First-principles data

Task: estimate the HISS result for ZrNb₂W (space group P4/mmm).
Answer: electronic density of states near the Fermi level (within about 0.2 eV) 1.080 states/eV per atom and mean Fermi speed 4.759 10⁵ m/s

Q: What does r2SCAN meta-GGA give for CrNi₅ (space group P4/mmm)?
A: The volume per atom is 10.6 Å³/atom.

Q: What does DFT-LDA give for ZrSi₂ (space group I4/mmm) (remark: doubtful: it includes the strain energy of another functional's geometry)?
A: The energy difference ΔE with respect to the Cmcm phase is 281.7 meV atom⁻¹.

Task: estimate the r2SCAN meta-GGA result for Mg3CdZn4Se8 (space group P3m1) (remark: without LO-TO splitting).
Answer: highest-frequency Γ mode without LO–TO splitting 337 cm^-1

Task: estimate the r2SCAN+D3(BJ) result for InGa2Te2Se (space group Cm).
Answer: m_h* (harmonic average over directions) 0.622 m0

Task: estimate the PET-MAD-S 1.6 (machine-learned potential) result for Sc₃As₂S (space group Immm).
Answer: VRH shear modulus G 58.66 GPa, polycrystalline Young's modulus (Hill) 143.2 GPa, Poisson's ratio (Hill) 0.221, speed of sound (longitudinal, polycrystalline) 6.051 km/s, polycrystalline transverse sound velocity 3.623 km/s and Debye temperature from elastic constants 442.5 K

Task: estimate the r2SCAN+D3(BJ)-ATM result for antifluorite Li₂O (+2.4% biaxial strain in the (110) plane) (remark: without LO-TO splitting).
Answer: highest-frequency Γ mode without LO–TO splitting 547 cm^-1
In experiments on unstrained Li2O (antifluorite, Fm-3m), the highest zone-centre phonon is 520 cm⁻¹ (powder, Raman spectroscopy).

Task: estimate the PBEsol+U result for Gd5AsSb4 (space group I4/mmm).
Answer: magnetic moment 3.51 μB/atom

Q: What does GGA-PBEsol give for LaY2AlC (space group P4/mmm)?
A: The electronic density of states near the Fermi level (within about 0.4 eV) is 0.601 states/eV per atom.

Task: estimate the r2SCAN+D3(BJ) result for NaCuS (space group P63/mmc).
Answer: volume per atom 17.1 Å³/atom

Q: What does GGA-PBEsol give for TaW (space group Cmmm)?
A: The volume per atom is 16.5 Å³/atom.

Q: What does r2SCAN meta-GGA give for Ni₃S (space group Cmcm) (+3% biaxial strain in the (001) plane)?
A: The electronic density of states near the Fermi level (within about 0.2 eV) is 0.958 states/eV per atom, the E_strained − E_unstrained is 12.37 meV atom⁻¹ and the mean in-plane stress σ_∥ (positive = tensile) is 5.522 GPa.

Task: estimate the HSE06 hybrid DFT result for La₃SbBiAs (space group C2/c).
Answer: theoretical band gap 0.00 eV

Task: estimate the GGA-PBEsol result for KNaMg₂As₂ (space group P4mm).
Answer: ΔE_f -0.64 eV atom⁻¹

Q: What does PET-OMat-S (machine-learned potential) give for Ga₃PAsSb (space group C222)?
A: The volume per atom is 24.7 Å³/atom.

Q: What does PET-MAD-S 1.6 (machine-learned potential) give for Mg₃Zn₂Sn (space group P4/mmm)?
A: The volume per atom is 19.4 Å³/atom.